Task: estimate the GLLB-SC result for a sheet of CdI2-type hafnium diselenide (number of layers: 1).
Answer: calculated minimum direct band gap 2.246 eV
Measurements on bulk HfSe2 (1T, P-3m1) find a smallest direct gap of 2.02 eV (reflectivity).

Task: estimate the r2SCAN result for a neutral Al-on-Sc antisite in LuInScAlO6 in R3 (40-atom cell, from the pure elements) (remark: doubtful).
Answer: formation energy E_f 2.07 eV

Q: What does WC give for Li7Pb2 in Cmmm?
A: The N(E) within ~0.4 eV of EF is 0.191 states/eV per atom.

Q: What does r²SCAN+rVV10 give for BaAg2SnS4(010) surface in I222 (d_slab = 10.7 Å)?
A: The E_vac − E_CBM is 4.06 eV.

Q: What does PET-MAD-S 1.6 (machine-learned potential) give for Ga6As5N in P31m?
A: The compression modulus is 76 GPa.

Task: estimate the HSE06@PBE result for the (100) facet of ZrO2 (zirconia) in P42/nmc (d_slab = 7.2 Å).
Answer: calculated bandgap energy 5.36 eV
In the lab, bulk ZrO2 (tetragonal, P42/nmc) shows a band gap of 5.8 eV.

Q: What does r2SCAN give for the (010) surface of SbPO4 in P21/m (14.6 Å film)?
A: The VBM depth below vacuum is 7.06 eV.

Q: What does HSE06 give for Cd2PCl(11-20) surface in P3m1 (d_slab = 6.5 Å)?
A: The calculated minimum direct band gap is 1.978 eV.

Task: estimate the MACE-MPA-0 (machine-learned potential) result for C substituting for N (site 3 of 4) in alpha-Si3N4 in P31c (1 in 16).
Answer: substitutional energy 2.79 eV

Q: What does MACE-MPA-0 (machine-learned potential) give for zinc blende cadmium oxide?
A: The atomic volume is 17.1 Å³/atom.
As measured, CdO (Fm-3m) has a volume of 12.94 Å³/atom (diffraction).

Q: What does r²SCAN+D3(BJ) give for Sr substituting for Ba in BaSn5 in P6/mmm (16.7% Sr) (remark: doubtful)?
A: The N(E) within ~0.4 eV of EF is 0.445 states/eV per atom.

Q: What does PBEsol give for a sheet of BaSrHf2Se12 (remark: doubtful)?
A: The vacuum work function is 5.57 eV.